Calculated properties

With sX-LDA, we obtain for B4NP2As (P3m1, trigonal) a calculated minimum direct band gap of 0.506 eV.

With r2SCAN+rVV10, we obtain for Hf2FeKO6 (Amm2, orthorhombic) (remark: not the ground state; doubtful: it includes the strain energy of another functional's geometry) a heat of formation of -2.86 eV atom⁻¹.

With MACE-MPA-0 (machine-learned potential), we obtain for InNi3Y2Ge4 (P-4m2, tetragonal) a bulk modulus B_0 of 103 GPa.

With DFT-LDA, we obtain for NiPtZr2Si2 (R3m, rhombohedral) a m_h* (harmonic average over directions) of 0.913 mₑ.

With r2SCAN meta-GGA, we obtain for Chevrel-phase Mo3S4 (at 6 gigapascals) a relative volume variation of -6.600 %.

In experiments on PdF2 (P42/mnm), the formation enthalpy is -495 kJ/mol (at 298 K, by solution calorimetry). Calculations on rutile-type PdF2 (P42/mnm) (started as rutile) with vdW-DF2 yield a heat of formation of -1.40 eV atom⁻¹.

With r2SCAN meta-GGA, we obtain for GaZn2Cu5 (I4/mmm, tetragonal) (uniaxial strain ∥ [110]: +1.2%) a lattice parameter along the a axis of 3.822 Å, a c-axis lattice parameter of 13.51 Å, a density of 8.722 g/cm³, an average nearest-neighbor distance of 2.538 Å, a smallest first-neighbour distance of zinc of 2.538 Å and a longest Zn bond length in the first coordination shell of 2.709 Å.

Calculations on AlCr4N3 (P63/mmc, hexagonal) with r2SCAN meta-GGA yield a volume per atom of 10.5 A^3/atom.

Calculations on hcp Ar (P63/mmc, hexagonal) with r2SCAN+D3(BJ)-ATM yield a volume per atom of 37.3 A^3/atom.

Calculations on InNi2 (Cmcm, orthorhombic) with DFT (PBEsol) yield a reflectance at 589 nm of 54.12 %, a real part of the complex refractive index at 589 nm of 1.887, an extinction coefficient at 589 nm of 2.849, a real part of the complex refractive index at 193 nm of 1.284 and an extinction coefficient at 193 nm of 2.267.

Calculations on Zr2Sn (P63/mmc) with DFT-LDA (remark: doubtful) yield an average DOS within approximately ±0.2 eV of the Fermi level of 0.436 states/eV per atom.

With r2SCAN meta-GGA, we obtain for Zn7S2Te5 (R3m, rhombohedral) a m_h* (harmonic average over directions) of 0.294 mₑ.

With r2SCAN+rVV10, we obtain for GaInSSe2 (P3m1, trigonal) a calculated band gap E_g of 0.00 eV.

With DFT (PBEsol), we obtain for MgZn2Te3 (P-3m1) a heat of formation of -0.36 eV atom⁻¹.

With PET-OMat-S (machine-learned potential), we obtain for NbTa4CrB6 (P2/m, monoclinic) a lowest zone-center optical phonon frequency (negative if imaginary) of 127.9 1/cm.

Calculations on CdI2-type SiS2 (P-3m1) (+4.5% shear strain between [0001] and [1-100]) with HSE06+D3 yield an average nearest-neighbor distance of 2.287 Å, a smallest first-neighbour distance of sulfur of 2.287 Å and a longest S bond length in the first coordination shell of 2.290 Å.

Calculations on Bi3ScSe2Te4 (Imm2, orthorhombic) with r2SCAN meta-GGA yield a volume per atom of 31.0 A^3/atom.

With PET-OMat-S (machine-learned potential), we obtain for ordered Hg0.125Zn0.875S0.75Se0.25 (P3m1, trigonal) a lowest zone-center optical phonon frequency (negative if imaginary) of 24.15 1/cm.

With EAM (force field), we obtain for Cu7Ag3 (C2/m, monoclinic) a volume per atom of 13.8 A^3/atom.

When B13C2 (R-3m) is measured, the shear modulus is 203 GPa and the Young's modulus is 475 GPa. Calculations on boron carbide (B13C2) with PET-MAD-S 1.6 (machine-learned potential) yield a G_H of 114.8 GPa, a Young's modulus (Voigt–Reuss–Hill average) of 284.3 GPa, an elastic stiffness coefficient c11 of 395.0 GPa, an elastic stiffness coefficient c12 of 114.8 GPa, an elastic stiffness coefficient c13 of 68.45 GPa and an elastic stiffness coefficient c33 of 345.5 GPa.

Calculations on Bi3SbS3Te3 (Pm, monoclinic) with r2SCAN+rVV10 yield an electron effective mass m* of 0.20 mₑ.

Calculations on Mn6NiBi2 (P-62m) (-3% biaxial strain in the (10-10) plane, other dimensions held) with r2SCAN meta-GGA (remark: doubtful) yield a degree of spin polarisation around E_F of 17.43 %.

In the lab, Ta2O5 (Amm2) shows a band gap of 4.0 eV (powder, diffuse reflectance). With GW (G0W0@r2SCAN), we obtain for B-Ta2O5 (C2/c) a calculated band gap E_g of 4.71 eV.

Calculations on ordered Ta3Al0.5Ga0.5 (Amm2, orthorhombic) with r2SCAN meta-GGA yield an average DOS within approximately ±0.2 eV of the Fermi level of 0.430 states/eV per atom.

Calculations on AgRb5O2Te (P4/mmm, tetragonal) with r2SCAN meta-GGA yield a heat of formation of -1.13 eV atom⁻¹.

Calculations on Eu2Rh2Al8SiGe3 (I4mm) (at 4 GPa) with DFT (PBEsol) yield a volume per atom of 17.4 A^3/atom.

With DFT (PBEsol), we obtain for CuZnGa2In2O8 (Pm, monoclinic) (uniaxial strain ∥ [010]: +1%) a net spin moment of 0.07 μ_B/atom.

With vdW-DF, we obtain for AsCl3 (R-3, rhombohedral) (at 6 gigapascals) a volume per atom of 23.5 A^3/atom.

With DFT-LDA, we obtain for Sn2TeO5 (P-421c, tetragonal) (remark: doubtful: it includes the strain energy of another functional's geometry) a heat of formation of -1.29 eV atom⁻¹.

Calculations on ordered SnTe0.25S1.75 (P3m1, trigonal) (biaxially strained by +1.5% in the (0001) plane) with HISS yield a calculated minimum direct band gap of 1.847 eV and a m_h* (harmonic average over directions) of 0.528 mₑ.

With HSE06+D3, we obtain for α-CF4 (C2/c) (+1% biaxial strain in the (001) plane) a longest C bond length in the first coordination shell of 1.326 Å and a lattice strain perpendicular to the (001) planes of -0.627 %.

With DFT (PBEsol), we obtain for Nb2O5 (Pnma, orthorhombic) (remark: doubtful) a m_h* (harmonic average over directions) of 3.185 mₑ.